Simulation summary

| compound | symmetry | experiment | method | optical birefringence | refractive index n |
|---|---|---|---|---|---|
| Br5I2LaRa2 | P2_1/m | - | r2SCAN, of the electrons alone | 0.059 | 1.993 |
| Sr(ClO2)2 | C2/m | - | r2SCAN, of the electrons alone | 0.314 | 1.768 |
| Be2AlF7 (beryllium aluminum fluoride) | P6_3/m | - | r2SCAN, of the electrons alone, at long wavelengths | 0.006 | 1.319 |
| V2O5 | C2/c | V2O5 (Pmmn): refractive index 2.42 | r2SCAN, of the electrons alone, at long wavelengths | 0.592 | 2.811 |
| NaZnScSe3 (sodium zinc scandium selenide) | Pnma | - | r2SCAN, of the electrons alone, at long wavelengths | 0.436 | 2.521 |
| geikielite (MgO3Ti) | - | refractive index 2.19 (geikielite (hexagonal), mean index) | HSE06, of the electrons alone, at long wavelengths | 0.233 | 2.024 |
| B-O5Ta2 | - | O5Ta2 (phase not stated): refractive index 2.24 (single crystal, at 514.5 nm) | HSE06, of the electrons alone, at long wavelengths | 0.160 | 2.172 |
| Br2O11Te4Zr2 | P-1 | - | r2SCAN, of the electrons alone, at long wavelengths | 0.240 | 2.154 |
| BNbO4 | I4_1/amd | - | r2SCAN, of the electrons alone | 0.016 | 2.335 |
| BC2K3N2 | I4/mmm | - | r2SCAN, of the electrons alone, at long wavelengths | 0.701 | 1.893 |
| La2SnS4 (lanthanum tin sulfide) | Cc | - | r2SCAN, of the electrons alone, at long wavelengths | 0.156 | 2.933 |
| PbSb2Te4 | R-3m | - | r2SCAN, of the electrons alone, at long wavelengths | 0.945 | 5.620 |
| BiCFN2 | Pmmm | - | HSE06, of the electrons alone, at long wavelengths | 1.096 | 2.170 |
| CaAu2Cl4 (calcium gold chloride) | I4/mcm | - | HSE06, of the electrons alone, at long wavelengths | 0.214 | 1.911 |
| As2IrReTe2 | P2_1 | - | r2SCAN, of the electrons alone, at long wavelengths | 0.388 | 4.686 |
| Ra4PtSe3 (radium platinum selenide) | Pm-3m | - | r2SCAN, of the electrons alone, at long wavelengths | 0.000 | 2.391 |
| chalcopyrite As2GeZn | - | refractive index 3.5 (experimental value quoted from a compilation) | r2SCAN, of the electrons alone, at long wavelengths | 0.072 | 3.650 |
| Li3LuF6 (lithium lutetium fluoride) | R3 | - | r2SCAN, of the electrons alone, at long wavelengths | 0.013 | 1.467 |
| CsPdPSe4 | I4/mcm | - | r2SCAN, of the electrons alone, at long wavelengths | 0.748 | 2.135 |
| NaAlBr4 | I41/a | - | r2SCAN, of the electrons alone, at long wavelengths | 0.016 | 1.726 |
| RbBeBr3 (rubidium beryllium bromide) | Immm | - | r2SCAN, of the electrons alone, at long wavelengths | 0.040 | 1.684 |
| Cl4O4Rb2 | I-42m | - | HSE06, of the electrons alone, at long wavelengths | 0.323 | 1.524 |
| HgPtSSe | P2_1 | - | r2SCAN, of the electrons alone, at long wavelengths | 0.344 | 3.342 |
| Li5Ca4MgAs5 (lithium calcium magnesium arsenide) | R3m | - | r2SCAN, of the electrons alone, at long wavelengths | 0.195 | 2.796 |